Computed values

## rutile CrO2, uniaxial strain ∥ [001]: +1%
GGA-PBEsol results
lattice constant a: 4.382 Å
lattice constant c: 2.919 Å
density: 4.977 g/cm³
mean distance to the nearest neighbour: 1.882 Å
shortest distance from O to its first shell of neighbours: 1.882 Å
longest distance from O to its first shell of neighbours: 1.900 Å
lab value: unstrained CrO2 (rutile, P42/mnm): a = 4.419, c = 2.915 Å, density = 4.83 g/cm³

## InSbSe3 (R3m), biaxially strained by +1.5% in the (0001) plane, cell otherwise fixed
r2SCAN+D3(BJ) results
computed smallest direct gap: 0.806 eV
lab value: unstrained InSbSe3 (Pnma): band gap = 0.92 eV (optical measurement)

## GeBi2Te4 (R3m)
LDA results
volume: 30.7 Å³/atom
lab value: GeBi2Te4 (R-3m): volume = 29.61 Å³/atom (diffraction)

## VCr2Ta3C6 (P3)
r²SCAN results
density of states within about 0.4 eV of the Fermi level: 0.432 states/eV per atom

## Li2TaNbO6 (R-3), uniaxial strain ∥ [1-100]: -1.5%
GGA-PBE results
lattice constant a: 5.154 Å
lattice constant c: 13.92 Å
density: 5.921 g/cm³
mean distance to the nearest neighbour: 1.986 Å
shortest distance from O to its first shell of neighbours: 1.981 Å
longest distance from O to its first shell of neighbours: 2.001 Å

## PtNiCu2 (R-3m)
MACE-MPA-0 (machine-learned potential) results
shear modulus (Hill average): 65.37 GPa
Young's modulus (Hill average): 173.8 GPa
elastic constant C11: 296.6 GPa
elastic constant C12: 134.8 GPa
elastic constant C13: 99.08 GPa
elastic constant C33: 270.8 GPa

## WMoS4 (P-6m2), -3% biaxial strain in the (0001) plane
GFN1-xTB (tight binding) results
remark: doubtful: it relaxed to a cell whose proportions differ from the given one's by over 8%
volume: 16.4 Å³/atom

## TlSrHg2 (Fm-3m)
r²SCAN results
volume: 28.0 Å³/atom